Calculated properties

Compound & Space group & Case & Functional & Result & measured \\
\hline
LuBa2HO3 & P4/nmm & - & hybrid DFT (HSE06) & theoretical least direct gap 4.71 eV; theoretical band gap with spin-orbit coupling 4.63 eV & - \\
Co10Ni3Si30 & R-3m & - & DFT (r2SCAN) & energy of formation -0.3 eV per atom & - \\
ThCoSi3 & I4mm & - & DFT (r2SCAN) & bulk modulus 139 GPa & - \\
V4CrFe3O16 & C2 & - & r2SCAN+U & energy of a vacancy of O in a face 2.09 eV & - \\
Pd31Se6 & Cmm2 & - & r2SCAN+rVV10 & energy of formation -0.1 eV per atom & - \\
V2MgO5 & Cmcm & - & r2SCAN+U & energy of formation -2.6 eV per atom & - \\
As4S3 & R3m & P substitutional on S & r2SCAN+rVV10, against HSE06's band edges & defect's donor level, below the conduction-band bottom 2.40 eV; dopant acceptor level above the valence-band top 1.37 eV; defect's deepest level, from the nearer band edge 1.25 eV & - \\
TlPt3Pd5SrSi8 & Pm & - & DFT (r2SCAN) & density 8.40 g/cm³; cohesive energy 4.98 eV/atom; states at Fermi level 0.155 per eV per atom & - \\
N2O9S2 & C2/c & start: HSE06 & G₀W₀@HSE06 & least direct gap by G0W0 from HSE06 5.16 eV; excess of the least direct gap over the band gap by G0W0 from HSE06 0.05 eV & - \\
Al2IrFe & I4/mmm & - & DFT (r2SCAN) & net moment 0.0 μB per atom & - \\
V5S4 & I4/m & - & DFT (r2SCAN) & volume 15 Å³ per atom & volume 14.47 Å³/atom (diffraction) \\
Sc2Ta2Ni2Pt3 & I4/mmm & neutral Ni vacancy & DFT (r2SCAN) & change of the net moment by a vacancy 0.00 μB & - \\
Al4Ba & I4/mmm & - & DFT (r2SCAN) & net moment 0.0 μB per atom & - \\
Na2KSb & Fm-3m & H interstitial & the study of a defect (r2SCAN+rVV10, against HSE06's band edges) & defect's formation energy in mid-gap, under the growth that favours it 1.59 eV & - \\
Al2Sr4Sb2Se3 & R-3m & - & DFT (r2SCAN) & shear modulus 30 GPa; Young's modulus 74 GPa & - \\
RhAsSe & Pca21 & - & hybrid DFT (HSE06) & theoretical band gap 1.5 eV & - \\
Pd4LaAs2 & P42/mnm & - & DFT (r2SCAN) & energy of formation -0.8 eV per atom & - \\
tetragonal TiZn2O4 & - & - & hybrid DFT (HSE06) & theoretical least direct gap 4.16 eV & TiZn2O4 (cubic inverse spinel, Fd-3m): optical gap 3.56 eV (direct Tauc plot, phase assigned within multiphase powder, diffuse reflectance Tauc plot) \\
Ba21OSe6S8F12 & P-31m & - & DFT (r2SCAN) & shear modulus 25 GPa; Young's modulus 63 GPa & - \\
MoW3Ga2Cu2O16 & Pc & - & hybrid DFT (HSE06) & theoretical band gap with spin-orbit coupling 1.50 eV; density 7.36 g/cm³; energy above competing phases 56 meV/atom & - \\
Ga6In9TlK2O24 & C2/m & - & DFT (r2SCAN) & density 6.72 g/cm³; energy above competing phases 25 meV/atom; cohesive energy 4.51 eV/atom & - \\
BiAsO3 & P21/c & - & r2SCAN+D4 & net moment 0.0 μB per atom & - \\
WTi7C8 & Fm-3m & - & DFT (r2SCAN) & volume 10 Å³ per atom & - \\
ZnMgLi2As2 & I-42d & - & DFT (r2SCAN) & volume 18 Å³ per atom & - \\
In3CuP2Te2 & P-4m2 & - & r2SCAN+rVV10 & volume 28 Å³ per atom & - \\
Cu3AsSe2S2 (3 0 -1) & C2 & - & DFT (r2SCAN) & surface energy 0.3 J/m² & - \\
YbB4 & P4/mbm & - & DFT (r2SCAN) & density 7.15 g/cm³; energy above competing phases -73 meV/atom; cohesive energy 5.94 eV/atom; states at Fermi level 0.47 per eV per atom & density 7.31 g/cm³ (tetragonal) \\
Zr3HfN & Pmn21 & - & DFT (r2SCAN) & bulk modulus 126 GPa & - \\
Ga2Zn6HgS9Cl2 & Imm2 & - & r2SCAN+rVV10 & energy of formation -0.9 eV per atom & - \\
rock-salt CeN & - & species: N2 & DFT (r2SCAN) & energy to give off N2 6.80 eV per molecule; mass that the first step gives off as N2 9.1 % & - \\
Al2ZnMgO5 & P3m1 & - & DFT (r2SCAN) & volume 10 Å³ per atom & - \\
W8MnCu6PbO32 & P1 & - & r2SCAN+U & largest atomic moment 4.22 μB; magnetisation 0.00 T; lead of parallel spins over the best other order -6 meV per magnetic atom & - \\